| formula | symmetry | functional | result | measured |
|---|---|---|---|---|
| La3CuGeSe7 | P63 | r²SCAN | unit-cell parameter a 10.787 Å; lattice constant c 6.194 Å | a = 10.725 Å (hexagonal) |
| KV2O4(IO3)3 | Ima2 | GGA-PBE | unit-cell parameter a 13.895 Å; unit cell dimension b 10.642 Å; lattice constant c 8.241 Å | a = 14.136, b = 10.201, c = 8.064 Å (293 K, diffraction, on the paper's own axes) |
| weissbergite (thallium antimony sulfide) | - | BEEF-vdW | unit-cell parameter a 6.409 Å; unit cell dimension b 7.080 Å; lattice constant c 12.176 Å; angle between the b and c axes 104.59 °; crystallographic angle β 96.69 °; lattice angle γ 108.91 ° | a = 6.123, b = 6.293, c = 11.838 Å (on the paper's own axes) |
| L21 Ru2MnSi | - | vdW-DF3-opt2 | unit-cell parameter a 5.879 Å | a = 5.887 Å (powder) |
| NaSb | P21/c | revPBE | unit-cell parameter a 6.910 Å; unit cell dimension b 6.508 Å; lattice constant c 12.759 Å; crystallographic angle β 117.32 ° | a = 6.8, b = 6.34, c = 12.48 Å (experimental cell quoted from Crystal Structures 1, on the paper's own axes) |
| CsYTe3O8 | R-3 | DFT-LDA | unit-cell parameter a 7.190 Å; lattice constant c 28.416 Å | a = 7.377, c = 28.933 Å (298 K, diffraction) |
| tetragonal perovskite barium titanate | - | optB88-vdW | unit-cell parameter a 3.988 Å; lattice constant c 4.105 Å | a = 3.992, c = 4.036 Å (tetragonal perovskite, 298 K) |
| K3SmGa3B12S12I | P6322 | r²SCAN+rVV10 | unit-cell parameter a 12.825 Å; lattice constant c 9.279 Å | a = 12.921, c = 9.318 Å (293 K, diffraction) |
| BaHgSe2 | Pmc21 | r²SCAN-L | unit-cell parameter a 4.410 Å; unit cell dimension b 15.021 Å; lattice constant c 7.672 Å | a = 4.358, b = 14.881, c = 7.59 Å (153 K, diffraction, on the paper's own axes) |
| bowieite (rhodium(III) sulfide) | - | r²SCAN | unit-cell parameter a 8.523 Å; unit cell dimension b 6.012 Å; lattice constant c 6.171 Å | a = 8.462, b = 5.985, c = 6.138 Å (diffraction, on the paper's own axes) |
| cesium tellurium iodide | Fm-3m | GGA-PBE | unit-cell parameter a 12.084 Å | a = 11.72 Å (cubic) |
| FeB-type MnB | Pnma | PBE0 | unit-cell parameter a 5.838 Å; unit cell dimension b 2.946 Å; lattice constant c 4.278 Å | a = 5.563, b = 2.977, c = 4.147 Å (300 K, diffraction, on the paper's own axes) |
| Ti3GeC2 | P63/mmc | r²SCAN+D4 | unit-cell parameter a 3.083 Å; lattice constant c 17.759 Å | a = 3.09, c = 17.764 Å (powder X-ray diffraction) |
| tetragonal tin monoxide | - | r²SCAN | unit-cell parameter a 3.812 Å; lattice constant c 4.945 Å | a = 3.804, c = 4.826 Å (tetragonal PbO (B10) type) |
| gamma′-Fe4N | Pm-3m | revPBE | unit-cell parameter a 3.816 Å | a = 3.802 Å (cubic, powder, in-house X-ray diffraction) |
| α-SnS | Pnma | HSE | unit-cell parameter a 11.370 Å; unit cell dimension b 3.981 Å; lattice constant c 4.442 Å | a = 3.98, b = 4.33, c = 11.18 Å (orthorhombic layered, on the paper's own axes) |
| Ni2TiAl | Fm-3m | r²SCAN+D3 | unit-cell parameter a 5.814 Å | a = 5.87 Å |
| wolframite InTaO4 | P2/c | BLYP | unit-cell parameter a 4.920 Å; unit cell dimension b 5.943 Å; lattice constant c 5.274 Å; crystallographic angle β 91.35 ° | a = 4.826, b = 5.775, c = 5.155 Å (wolframite, powder XRD, on the paper's own axes) |
| YbB6 | Pm-3m | GGA-PBE | unit-cell parameter a 4.123 Å | a = 4.148 Å (polycrystal) |
| lead germanate | P3 | r²SCAN0 | unit-cell parameter a 10.254 Å; lattice constant c 10.688 Å | a = 10.19, c = 10.624 Å (ferroelectric, trigonal P3) |
| Na3WO4Cl | P4/nmm | GGA-PBEsol | unit-cell parameter a 7.493 Å; lattice constant c 5.321 Å | a = 7.518, c = 5.36 Å (293 K, diffraction) |
| La4310 | Cmce | vdW-DF-cx | unit-cell parameter a 5.369 Å; unit cell dimension b 27.591 Å; lattice constant c 5.419 Å | a = 5.413, b = 27.96, c = 5.462 Å (diffraction, on the paper's own axes) |
| tetraberyllium boride | P4/nmm | vdW-DF3-opt2 | unit-cell parameter a 3.335 Å; lattice constant c 6.988 Å | a = 3.38, c = 7.06 Å (295 K) |
| LaNi12B6 | Cmc21 | vdW-DF-cx | unit-cell parameter a 9.538 Å; unit cell dimension b 7.350 Å; lattice constant c 10.995 Å | a = 9.598, b = 7.414, c = 11.075 Å (diffraction, on the paper's own axes) |